chalcopyrite zinc silicon diphosphide, (100) slab / r2SCAN / surface energy σ 1.13 J m-2
Gd2O9W2 [P2_1/c, monoclinic] / r2SCAN (remark: the magnetic order is undecided) / max. atomic moment 6.87 μ_B / saturation magnetisation μ_0M_s 0.00 T / energy advantage of parallel spin alignment over the best alternative arrangement -1 meV per magnetic atom
BiScS3 [R3c] / derived from AMSET without the carriers' screening of phonons (r2SCAN's bands fitted to HSE06's, with spin-orbit coupling), and from the phonons' Boltzmann equation (r2SCAN+rVV10) / ZT_max (p-type, T = 600 K, κph scaled from 300 K) 0.292
AlCu2Mn Heusler alloy / r2SCAN / max. atomic moment 3.73 μ_B / saturation magnetisation μ_0M_s 0.86 T / magnitude of the spin polarization at the Fermi level 9 % / energy advantage of parallel spin alignment over the best alternative arrangement 96 meV per magnetic atom [experiment: ordered moment = 4 μB (Heusler, for Mn), saturation magnetisation = 0.912 T (low temperature, T to 0 K)]
BCu2InS4 [I-4, tetragonal] / PBEsol, with the gap widened to HSE06's / optical dielectric constant ε∞ with the gap opened to match HSE06 7.1 / ε_static (Eg widened to the HSE06 value) 9.8
La3Ga3Al2SnO14 [P321] / HSE06, on the structure from r2SCANh, of the electrons alone, at long wavelengths / index of refraction calculated with HSE06 1.866 / HSE06 birefringence 0.001
BiSb3Te6 [R3m, rhombohedral] / r2SCAN+rVV10 / MFP below which phonons contribute 50% of κ_lat at 300 K (r²SCAN, BTE) 15.1 nm / mean κ_lat at 300 K with no phonon–isotope scattering (r2SCAN phonon BTE) 1.26 W/(m K) / four-phonon contribution to the total scattering rate of heat-carrying phonons at 300 K (BTE, r2SCAN) 8.3 %
Y5TeS5 [C2/m] / r2SCAN / ΔHf -2.14 eV per atom
CsCu3Se4Ti [P2, monoclinic] / r2SCAN+rVV10 / density 4.78 g/cm³ / energy relative to the most stable decomposition products 6 meV/atom / E_coh 4.07 eV per atom
NaCd4O5 [Immm] / r2SCAN+rVV10 / K0 128 GPa
copper germanium selenide (Cu2GeSe3) [Cc, monoclinic] / HSE06 / theoretical direct gap Eg^dir 0.46 eV / theoretical band gap in the presence of spin-orbit coupling 0.41 eV [experiment: band gap = 0.81 eV (300 K, optical absorption edge)]
Ga2O10SbSr2Ta [P2/c, monoclinic] / r2SCAN / ΔHf -2.61 eV per atom
Hf3O4Zr9 [R32, rhombohedral], (0001) slab / r2SCAN / surface energy σ 1.93 J m-2
Ba(BF4)F [Pmn21] / r2SCAN / maximum phonon frequency ω_max at the Gamma point (no NAC) 1168 cm⁻¹ / wavenumber of the most intense Raman band in the 120–400 cm⁻¹ region 195 cm⁻¹ / dS/dΩ of the strongest Raman line within 120–400 cm⁻¹ 7.2 10⁻⁹ per cm and steradian / integrated intensity of the strongest Raman peak between 120 and 400 cm⁻¹ relative to the whole spectrum 14 % / total Raman efficiency S_tot in the 120–400 cm⁻¹ window without LO lines 26.6 10⁻⁹ per cm and steradian
La2Au3In5 [Cmc21], (041) surface / r2SCAN / surface energy σ 0.90 J m-2
HgMgP4Si2 [I-4, tetragonal] / r2SCAN+rVV10 / volume 20.8 Å³ per atom
GaInO7Zn4 [P6_3/mmc, hexagonal] / r2SCAN / density 6.06 g/cm³ / energy relative to the most stable decomposition products 13 meV/atom / E_coh 4.15 eV per atom
BrClNbS2 [P-1, triclinic] / HSE06 / theoretical E_gap 2.43 eV
W5Si3-type pentavanadium trisilicide / r2SCAN / degree of current spin polarization (negative when minority-spin dominated) 0.00 % / smallest principal plasma frequency 1.89 eV / largest principal plasma frequency 2.19 eV / bulk resistivity times mean free path, ρ0λ 26.8 10⁻¹⁶ Ω m² / best-axis resistivity scaling figure of merit ρ0 × λ 26.5 10⁻¹⁶ Ω m² / worst-axis ρλ product 26.9 10⁻¹⁶ Ω m²
Al2Ca5Sb6 [Pbam, orthorhombic], (041) slab / r2SCAN+rVV10 / surface energy σ 0.72 J m-2
Cs2Re2S5 [R-3c, rhombohedral] / rev-vdW-DF2 / density 5.11 g/cm³ / energy relative to the most stable decomposition products 12 meV/atom
Br2Sr2Te [R-3m, rhombohedral] / r2SCAN+rVV10 / κ_lat along the a axis at 300 K from the phonon Boltzmann equation in r2SCAN 3.10 W/(m K) / b-axis lattice thermal conductivity at 300 K from the Boltzmann transport equation with r2SCAN 3.10 W/(m K) / c-axis phonon thermal conductivity κph at T = 300 K (Boltzmann transport equation, r²SCAN meta-GGA) 0.74 W/(m K) / MFP below which phonons contribute 50% of κ_lat at 300 K (r²SCAN, BTE) 24.3 nm / mean κ_lat at 300 K with no phonon–isotope scattering (r2SCAN phonon BTE) 2.33 W/(m K) / four-phonon contribution to the total scattering rate of heat-carrying phonons at 300 K (BTE, r2SCAN) 13.8 %
Bi2MgMnO6 [C2/c, monoclinic] / derived from displacements and Berry phases for the dielectric response (r2SCAN+U) / mean polar phonon frequency 95 cm⁻¹
σ-dinickel diphosphate / r2SCAN+U (remark: without scattering by spins) / lattice thermal conductivity along the a axis at 300 K from the Boltzmann transport equation with r2SCAN+U 3.32 W/(m K) / lattice thermal conductivity along the b axis at 300 K (BTE, r2SCAN+U) 3.43 W/(m K) / phonon thermal conductivity in the c direction at 300 K from the BTE with r2SCAN+U force constants 3.18 W/(m K) / largest principal value of the r2SCAN+U BTE lattice thermal conductivity tensor at 300 K 3.49 W/(m K) / directionally averaged isotopically pure lattice thermal conductivity κ_lat at 300 K from the Boltzmann transport equation with r²SCAN+U 3.34 W/(m K)